- Ti3Fe3B (Fd-3m): PBE average volume per atom 13.0 Å^3/atom
- Cd₃PSb (Cmme, no. 67): RPBE (remark: doubtful: it relaxed to a cell whose proportions differ from the given one's by over 8%) average volume per atom 27.8 Å^3/atom
- La₂NiZnSb₄ (P-4m2, no. 115), -0.8% biaxial strain in the (110) plane: PBEsol average volume per atom 23.8 Å^3/atom
- AlIn₃AsSb₃ (R3m, no. 160): r²SCAN average volume per atom 31.9 Å^3/atom
- strontium titanium trioxide (P6₃/mmc, no. 194), +1.2% biaxial strain in the (0001) plane: rigid-ion Morse (force field) average volume per atom 12.8 Å^3/atom; vs experimental value: unstrained SrTiO3 (Pm-3m): volume = 11.85 Å³/atom (diffraction)
- SrMgCl4 (R-3m): PBE average volume per atom 25.3 Å^3/atom
- CoAu₃AgCd₃ (P4mm, no. 99): PET-OMat-S (machine-learned potential) average volume per atom 18.1 Å^3/atom
- AgCuPdSn (Pm, no. 6): vdW-DF-cx average volume per atom 16.3 Å^3/atom
- ScVC₂ (R-3m, no. 166), +1.2% biaxial strain in the (10-10) plane: PBE average volume per atom 10.6 Å^3/atom
- YAlO3 (R-3c): PBE average volume per atom 10.4 Å^3/atom; vs experimental value: YAlO3 (P63/mmc): volume = 12.34 Å³/atom (diffraction)
- ruthenia (P4₂/mnm, no. 136): PBEsol average volume per atom 10.3 Å^3/atom; vs experimental value: volume = 10.46 Å³/atom (diffraction)
- CaAl₂HfO₆ (P4/mmm, no. 123): MACE-MPA-0+D3(BJ) (machine-learned potential) average volume per atom 9.8 Å^3/atom
- K₂O₆BrCl (R3m, no. 160): PBEsol average volume per atom 16.8 Å^3/atom
- ReAg₂Cl₆ (R-3, no. 148): rVV10 (remark: not the ground state) average volume per atom 23.3 Å^3/atom; vs experimental value: volume = 23.19 Å³/atom (293 K, diffraction)
- MnP-type iron(III) phosphide (Pnma, no. 62), -1% biaxial strain in the (010) plane: PET-OMat-S (machine-learned potential) average volume per atom 11.2 Å^3/atom; vs experimental value: unstrained FeP (Pnma): volume = 11.80 Å³/atom (diffraction)
- dimanganese antimonide (P4/nmm, no. 129), spins alternating (110) planes: PBEsol average volume per atom 15.4 Å^3/atom; vs experimental value: Mn2Sb (P4/nmm): volume = 18.17 Å³/atom (diffraction)
- BiSb₃Se₂Te₄ (Cm, no. 8), +1.5% uniaxial strain along [010]: rev-vdW-DF2 average volume per atom 32.5 Å^3/atom
- hcp elemental magnesium: PBEsol average volume per atom 22.5 Å^3/atom; vs experimental value: volume = 23.79 Å³/atom (diffraction)
- Ge3C (P3m1): PBEsol average volume per atom 17.0 Å^3/atom
- alpha-nickel sulphide, +3.6% biaxial strain in the (0001) plane: MACE-MPA-0 (machine-learned potential) average volume per atom 14.1 Å^3/atom; vs experimental value: unstrained NiS (P63/mmc): volume = 13.60 Å³/atom (diffraction)
- Co₂Ni (I4/mcm, no. 140): PBEsol average volume per atom 11.1 Å^3/atom
- PbTi₂SnO₆ (P4/mmm, no. 123), at 6 GPa: PBE average volume per atom 12.0 Å^3/atom
- Mg₅ZnO₆ (P31m, no. 157), +1% biaxial strain in the (10-10) plane: rigid-ion Morse (force field) average volume per atom 12.1 Å^3/atom
- titanium orthosilicate (P2, no. 3), +1.5% uniaxial strain along [001]: r2SCAN+D3(BJ) average volume per atom 14.9 Å^3/atom
- Na₂AlInSi₄O₁₂ (C2, no. 5), +2.4% biaxial strain in the (001) plane: PBE average volume per atom 11.7 Å^3/atom
- HfTi₃Si₂Ge₂ (Pm, no. 6): PET-OMAD-S (machine-learned potential) average volume per atom 15.6 Å^3/atom
- Sn₂GeTe₃ (P-3m1, no. 164): AM05 average volume per atom 30.0 Å^3/atom
- Mo₄SSe₄Te₃ (P3m1, no. 156), +1% biaxial strain in the (0001) plane: PBE+D3(BJ) average volume per atom 21.3 Å^3/atom
- macedonite (lead(II) titanate): SCAN average volume per atom 12.6 Å^3/atom; vs experimental value: volume = 12.62 Å³/atom (298 K, diffraction)
- Li₅SbO₅ (C2/m, no. 12): vdW-DF-cx average volume per atom 10.3 Å^3/atom; vs experimental value: volume = 9.64 Å³/atom (diffraction)
- aluminium (Im-3m, no. 229): LDA average volume per atom 16.3 Å^3/atom; vs experimental value: Al (Fm-3m): volume = 16.60 Å³/atom (diffraction)
- Au2Ag (P63/mmc): PET-OMAD-S (machine-learned potential) average volume per atom 17.1 Å^3/atom